{"compound": "trigonal SiAl2(10-10) slab", "space_group": "P-3m1, #164", "system": "17.2 Å slab", "method": "LDA (VWN)", "remark": "doubtful: it includes the strain energy of another functional's geometry", "surface energy σ [J/m^2]": 1.00}
{"compound": "Zr3Ga2", "space_group": "P4/mbm", "system": "(100) surface, 3.6 Å film", "method": "r2SCAN meta-GGA", "remark": "doubtful: it includes the strain energy of another functional's geometry", "surface energy σ [J/m^2]": 2.18}
{"compound": "B1 VC", "expt.": "volume 9.14 Å³/atom (diffraction)", "method": "PET-MAD-S 1.6 (machine-learned potential)", "volume [Å3/atom]": 8.9}
{"compound": "hexagonal Mn3Sn(0001) slab", "space_group": "P6_3/mmc, #194", "system": "4.2 Å slab", "method": "DFT (PBEsol)", "surface energy σ [J/m^2]": 1.85}
{"compound": "rhombohedral BiSbS3", "space_group": "R3m, #160", "system": "sheet, 3 layers thick", "method": "HSE06@PBE", "calculated minimum vertical band gap [eV]": 0.961}
{"compound": "trigonal CoNi2", "space_group": "P-3m1, #164", "method": "PET-OMat-S (machine-learned potential)", "remark": "without LO-TO splitting", "top zone-centre optical mode [cm-1]": 270}
{"compound": "minium (Pb3O4)", "expt.": "formation enthalpy -718.6 kJ/mol (298 K, Kubaschewski thermochemical tables)", "method": "MACE-MPA-0 (machine-learned potential)", "enthalpy of formation [eV atom⁻¹]": -1.20}
{"compound": "ullmannite NiSbS(001) slab", "system": "11.9 Å slab", "method": "r2SCAN meta-GGA", "remark": "doubtful: it includes the strain energy of another functional's geometry", "surface energy σ [J/m^2]": 0.52}
{"compound": "PdAs2", "system": "(001) film, about 9 Å thick, with Sb for the outermost As", "method": "r2SCAN meta-GGA", "work function [eV]": 4.74}
{"compound": "CaH4CdO4", "system": "neutral vacant H site (Va_{H}) (site 2 of 2) in a sheet, 20-atom supercell", "method": "PBE+D3(BJ)", "remark": "doubtful", "electron affinity χ [eV]": 3.98}
{"compound": "tetragonal RuCuAl4", "space_group": "P4/nmm, #129", "system": "substitutional Pt on the Ru site (Pt_{Ru}), substituted fraction x = 1/4", "method": "DFT (PBE)", "DOS near EF (about ±0.4 eV) [states/eV per atom]": 0.420}
{"compound": "1T-CoTe2", "system": "sheet, 1L", "method": "DFT-LDA", "remark": "doubtful: it includes the strain energy of another functional's geometry", "enthalpy of formation [eV atom⁻¹]": -0.11}
{"compound": "trigonal MoSTe", "space_group": "P-3m1, #164", "system": "sheet, 1L", "method": "optB86b-vdW", "remark": "doubtful", "ionisation energy [eV]": 4.65}
{"compound": "rutile VO2(001) slab", "system": "7.0 Å slab", "method": "PBEsol+U", "total magnetic moment per atom [Bohr magnetons per atom]": 0.33}
{"compound": "tetragonal TiSb2(101) slab", "space_group": "I4/mcm, #140", "system": "6.5 Å slab", "method": "DFT-LDA", "remark": "doubtful: it includes the strain energy of another functional's geometry", "surface energy σ [J/m^2]": 1.21}
{"compound": "CsRbClI", "space_group": "R3m", "system": "(11-20) surface, 7.7 Å film", "method": "DFT (PBEsol)", "calculated minimum vertical band gap [eV]": 3.368}